First-principles data

* Ta4Ti5 (space group I4/mmm): DFT (PBEsol) (remark: without LO-TO splitting) highest Γ-point phonon frequency 209 1/cm
* RbSrSb (space group P63/mmc, No. 194), constrained to the KSrSb lattice: DFT (r2SCAN) elastic modulus C33 43.58 GPa, elastic modulus C44 24.66 GPa, Voigt-Reuss-Hill Poisson ratio ν_VRH 0.229, polycrystalline longitudinal elastic wave velocity vl 3.586 km/s, transverse sound velocity vt of the polycrystalline aggregate 2.126 km/s, Debye temperature from elastic wave velocities 213.6 K
* KHCO3 (space group P-1, No. 2): hybrid DFT (HSE06) computed Eg (direct) 7.278 eV
* Sc8AlInBi2N4 (space group Imm2, No. 44), +3% (001) biaxial strain: SOGGA DOS within ~0.4 eV of EF 0.510 states/eV per atom
* B7N3P3As (space group Imm2), +1.6% uniaxial strain along [001]: DFT (PBEsol) E_strain 2.784 meV atom⁻¹, σ (uniaxial, tension positive) 6.280 GPa
* ZrV2C (space group Cmcm, No. 63): DFT (r2SCAN) volume per atom 13 Å^3/atom
* MgCu2WN4 (space group I-42m, No. 121), -3% axial strain in the [100] direction: v2-sregTM DOS within ~0.2 eV of EF 0.625 states/eV per atom
* K2CaPbBr6 (space group Fm-3m): hybrid DFT (HSE06) computed Eg (direct) 4.633 eV, hole conductivity effective mass (directional harmonic mean) 1.143 m_e, median of the optical transition energies 8.184 eV
* LiRhSe2 (space group P-3m1, No. 164), external pressure of 4 GPa: r²SCANh computed bandgap energy 1.1 eV
* VB4 (space group Immm, No. 71): hybrid DFT (HSE06) (remark: without LO-TO splitting) highest Γ-point phonon frequency 901 1/cm
* Cd4SeSPo2 (space group Aem2): DFT (r2SCAN) (remark: doubtful: the gap is so narrow that the bands may be inverted) hole conductivity effective mass (directional harmonic mean) 0.481 m_e
* SrTiIrGa (space group F-43m): DFT (LDA) (remark: doubtful: it includes the strain energy of another functional's geometry) formation energy from the elements -0.2 eV atom⁻¹
* TiTa2Cu (space group P4mm, No. 99): PET-OMat-S (machine-learned potential) elastic modulus C44 61.26 GPa, Voigt-Reuss-Hill Poisson ratio ν_VRH 0.379
* MgAu2Ga (space group Fm-3m, No. 225): DFT (PBEsol) volume per atom 17 Å^3/atom [measured: MgAu2Ga (P63/mmc): volume 17.91 Å³/atom (297 K, diffraction)]
* Pb3O4 (space group Pbam, No. 55): HSEsol+SOC electron effective mass 0.45 m_e
* Sr2ScFe3O9 (space group P-3m1), on the lattice of Sr2LaFe3O9: DFT (r2SCAN) mean NN distance 2.070 angstrom, average nearest-neighbor distance at the 12-coordinate Sc site 2.666 angstrom
* Pd2Ge (space group P-62m, No. 189), constrained to the Ni2Ge lattice: hybrid DFT (HSE06) (remark: doubtful: it relaxed to a cell whose proportions differ from the given one's by over 8%) DOS within ~0.2 eV of EF 0.136 states/eV per atom
* RhMgIn3 (space group Pm-3m, No. 221): DFT (PBEsol) Voigt-Reuss-Hill Poisson ratio ν_VRH 0.379
* Y3LuS4Te2 (space group P1), Cm order: DFT (r2SCAN) energy relative to the ordered C2 structure 0.234 meV atom⁻¹
* LaRhH6 (space group R-3m): hybrid DFT (HSE06) (remark: without LO-TO splitting) highest Γ-point phonon frequency 2024 1/cm
* Pb3SnSe2Te2 (space group P4/mmm, No. 123): BLYP computed Eg (direct) 0.222 eV
* CdTiO3 (space group Pna21, No. 33), -2.25% (010) biaxial strain: hybrid DFT (HSE06) computed bandgap energy 3.8 eV [measured: unstrained CdTiO3 (Pnma): band gap 2.8 eV (powder, diffuse reflectance)]
* Hf3ScP4 (space group P3m1, No. 156): PET-OMAD-S (machine-learned potential) incompressibility 133 GPa
* Nb6NiAg (space group Pm-3, No. 200): HISS+SOC computed bandgap energy 0.0 eV